First-principles data

Q: What does DFT-r2SCAN give for BaSnGe3O9 in P-6c2?
A: The volume is 15.3 Å³/atom.
When it is measured, the volume is 15.04 Å³/atom (diffraction).

Task: estimate the r²SCAN+rVV10 result for the (0001) face of Mg2Ga2Se3S2 in P-3m1.
Answer: surface energy 0.13 J/m²

Task: estimate the DFT-PBEsol result for eta2-CuAl in C2/m.
Answer: magnetic moment per atom 0.00 μB per atom

Task: estimate the r²SCAN+U result for Sr7Cu8ZnO16 in Fmm2.
Answer: volume 13.0 Å³/atom

Q: What does DFT-r2SCAN give for YAg6Si2 in P4/mmm?
A: The magnetic moment per atom is 0.00 μB per atom.

Task: estimate the a search for surface states (r²SCAN+rVV10) result for BaBe2N2 in I4/mcm.
Answer: calculated extent of unoccupied surface states into the band gap 0.97 eV, calculated extent of occupied surface states into the band gap 0.00 eV and calculated combined extension of occupied and unoccupied surface states into the gap 0.98 eV

Q: What does PBEsol with ACBN0's U's give for CaNiF6 in R-3?
A: The ⟨U_p⟩ (ACBN0, most electronegative anion) is 9.7 eV.

Task: estimate the r²SCAN+rVV10 result for Ca3Al2O6 in R3.
Answer: density ρ 2.99 g cm⁻³, energy relative to competing phases 77 meV/atom and cohesive energy of the solid 6.11 eV atom⁻¹
When Ca3Al2O6 (β, Pa-3) is measured, the density is 3.04 g/cm³.

Task: estimate the DFT-r2SCAN result for Ti2Nb3Mo4 in P-3m1.
Answer: bulk modulus B 193 GPa

Task: estimate the DFT-HSE06 result for PbZnIn2O6 in R3.
Answer: calculated band gap E_g 1.87 eV

Task: estimate the DFT-r2SCAN result for the (10-12) face of Mn2Co3Al in P-3m1.
Answer: work function Φ 4.61 eV

Q: What does r²SCAN+rVV10 give for Ba3SiO5 in I4/mcm?
A: The vertical energy gap from the conduction band edge to the next band up is 0.77 eV, the minimum energy spacing between the highest and second-highest valence bands near the band edge is 0.00 eV, the hole effective mass in the lightest direction is 0.90 m_0, the absolute VBM offset between spin channels is 0.00 eV and the separation ΔE between the top valence band and the next lower band at the hole band edge is 0.00 eV.

Q: What does r²SCAN+U give for Y2MoO5 in Pnma?
A: The density ρ is 6.46 g cm⁻³ and the energy relative to competing phases is 33 meV/atom.

Task: estimate the BEEF-vdW, on RPBE's structures result for the (100) face of eta6-Cu5Sn4 in C2.
Answer: H adsorption energy (BEEF-vdW) 0.09 eV

Task: estimate the r²SCAN+rVV10 result for Ta2V3Ge in P63/mmc.
Answer: magnetic moment per atom 0.00 μB per atom

Task: estimate the DFT-r2SCAN result for a carbon interstitial in NbW5 in Cmmm (remark: sensitive to the k-mesh).
Answer: binding energy of a single interstitial C atom -0.99 eV

Q: What does DFT-r2SCAN give for Ca2Cu3Ge5 in Ibam?
A: The enthalpy of formation is -0.34 eV atom⁻¹.

Q: What does r²SCAN+rVV10 give for L21 Ni2TaGa?
A: The calculated band gap E_g is 0.00 eV.

Q: What does DFT-r2SCAN give for CaCu2Zn9 in I41/amd?
A: The average formation energy E_f for a vacancy set is 1.19 eV.

Q: What does DFT-r2SCAN give for the (0001) face of Mg4Nb2O9 in P-3c1 (remark: about 1.6 eV more on a face of like energy)?
A: The electron affinity E_ea calculated with a semilocal XC functional is 1.42 eV and the semi-local DFT ionization potential (IP) is 5.68 eV.

Q: What does DFT-r2SCAN give for a silver interstitial in Ca2Ti3O8 in C2/m?
A: The relaxation volume of one Ag interstitial is 12.7 Å³ and the net spin moment change of the simulation cell after inserting one silver atom is 0.00 μ_B.

Q: What does r²SCAN+rVV10 give for the (10-1) surface of NbPd2Te3 in P21/m?
A: The surface energy is 0.22 J/m².

Task: estimate the DFT-HSE06 result for BaMo(PO4)2 in C2/m.
Answer: calculated band gap E_g 2.04 eV

Task: estimate the r²SCAN+rVV10 result for Sm2Au2Hg in P4/mbm (remark: 4f moments left out).
Answer: magnetic moment per atom 0.00 μB per atom